Computed values

Compound  Space group  System  Functional  Remark  Cell volume per atom [Å³ per atom]  measured
Fe2PI  R-3m, no. 166  -  PBE  -  17.5  -
CuO (cupric oxide)  P42/mmc, no. 131  -1.5% uniaxial strain along [001]  PBE  -  11.2  unstrained CuO (C2/c): volume = 10.11 Å³/atom (diffraction)
Cd6S5Te  P3m1, no. 156  -  MACE-MPA-0 (machine-learned potential)  -  27.9  -
Pt4Pd2GeSi2  Immm, no. 71  +3% uniaxial strain along [010]  PBE  -  16.3  -
SrCaTi2O6  P4mm, no. 99  -  PBE+U  doubtful  12.2  -
MgCdSn2As4  I-4, no. 82  -  PBEsol  -  27.8  -
HfPtSe4  P2/m, no. 10  +1.5% uniaxial strain along [001]  MACE-MPA-0+D3(BJ) (machine-learned potential)  -  22.8  -
Pt3NiAl4  R3, no. 146  +2.4% biaxial strain in the (0001) plane  EAM (force field)  -  15.0  -
RuNiGe2  P4/mmm, no. 123  -1.5% biaxial strain in the (001) plane  SevenNet-0 (machine-learned potential)  -  13.8  -
wurtzite AlN  P63mc  +1% biaxial strain in the (10-10) plane  PBE  -  10.8  unstrained AlN (P63mc): volume = 10.43 Å³/atom (diffraction)
Sn4Si3C  P3m1, no. 156  -  PET-MAD-S 1.6 (machine-learned potential)  -  24.7  -
SrH4O3  Pmc21  -  PBE+D3(BJ)  -  9.3  -
AuAlTi2O6  Pmm2  -  PBEsol  -  13.6  -
pyrochlore Bi2Sn2O7  Fd-3m  -2% uniaxial strain along [001]  MACE-MPA-0 (machine-learned potential)  -  13.8  -
TiCrN2  P4/mmm, no. 123  -  optB86b-vdW  -  9.1  -
ZrMoN2  P-3m1  +2% uniaxial strain along [0001]  PET-OMat-S (machine-learned potential)  -  11.2  -